KRbU2O6 in Fm-3m (+3% uniaxial strain along [111]) was studied in LDA+U, where its largest spin moment on one atom equals 0.856 μB, its energy relative to the unstrained cell equals 5.949 meV/atom and its uniaxial stress, positive in tension equals 4.087 GPa.
MnNiV2O7 in C2 was studied in PBEsol (remark: not the ground state), where its net magnetic moment equals 0.63 μB/atom.
Within rVV10, C12H8AgN5O3 in C2 is found to have a lowest optical phonon at the zone centre (negative if imaginary) of 17.70 cm⁻¹.
rock salt YN in Fm-3m (-1% biaxial strain parallel to (111)) was studied in BEEF-vdW, where its volume equals 14.6 Å³/atom. Measurements on unstrained YN (Fm-3m) find a volume of 14.50 Å³/atom (diffraction).